DFT results

[PET-MAD-S 1.6 (machine-learned potential)] RuAl (P4/mmm, #123), point defect In_{Al}, -2.4% (001) epitaxial strain, dopant fraction 1/16: substitutional energy = 2.28 eV
[LDA] Ba4Zr3SnO12 (P4/mmm, #123), point defect V_{O}^{0} (site 2 of 5), 40-site supercell, all Δμ = 0 relative to the elemental phases (remark: doubtful: it includes the strain energy of another functional's geometry): defect formation enthalpy ΔHf = 7.20 eV
[PBEsol] ZrSi3O8 (P3, #143), point defect V_{O}^{0} (site 4 of 4), 36-site supercell, all Δμ = 0 relative to the elemental phases: defect formation enthalpy ΔHf = 5.95 eV
[PBE] Pt4Al3Ge (R3, #146) (remark: doubtful: it includes the strain energy of another functional's geometry): formation energy = -0.82 eV atom⁻¹
[PBE] Heusler Ni2MnSn (Fm-3m), (110) surface, 6.4 Å film: surface energy = 1.24 J m-2
[MACE-MPA-0 (machine-learned potential)] HfTi6N7 (P-1, #2), point defect Hf_{Ti}^{0} (site 2 of 3), 28-site supercell, all Δμ = 0 relative to the elemental phases: defect formation enthalpy ΔHf = 0.08 eV
[rSCAN] 3C-SiC(110) surface (F-43m, #216), H-passivated thin film, t = 12.3 Å: EA = 3.13 eV
[PBE] alpha-GaN(10-10) surface, 13.8-Å-thick slab: EA = 3.96 eV; vs expt.: electron affinity = 4.06 eV ((10-10) face, scanning tunnelling spectroscopy in vacuum)
[LDA] Ba5Sr3Zn4S12 (Pm, #6): calculated bandgap = 2.01 eV
[PBEsol] vacancy-ordered double perovskite Rb2SnCl6(111) surface (Fm-3m, #225), 11.7-Å-thick slab: surface energy = 0.06 J m-2
[LDA (VWN)] 1T-TaS2 (P-3m1, #164), ultrathin sheet, 3L: calculated bandgap = 0.00 eV
[r2SCAN+rVV10] WGe2 (I4/mmm, #139): density of states within about 0.2 eV of the Fermi energy = 0.240 states/eV per atom, ⟨vF⟩ = 4.677 10⁵ m/s
[LDA] MoSeTe (R3m, #160), ultrathin sheet, 2L: CBM effective mass = 0.60 mₑ
[PBE] Hf8Al3Ga (P422, #89): density ρ = 10.79 g/cm³, average nearest-neighbor distance = 2.802 Å, unit-cell edge length a = 6.793 Å, length of lattice vector c = 5.263 Å, average nearest-neighbor distance around Ga (CN = 10) = 2.837 Å, average nearest-neighbor distance around Al (CN = 10) = 2.845 Å
[LDA] WVS3Se (P3m1), neutral Se vacancy, 24-atom cell: density of states within about 0.4 eV of the Fermi energy = 0.476 states/eV per atom, spin polarization ratio near the Fermi energy = -6.55 %, cell spin magnetic moment = 1.13 μ_B, highest spin moment of any atom = 0.252 μ_B
[PBE+D3] AlNO4 (P21), (001) surface, 7.9 Å film: ionization potential = 8.28 eV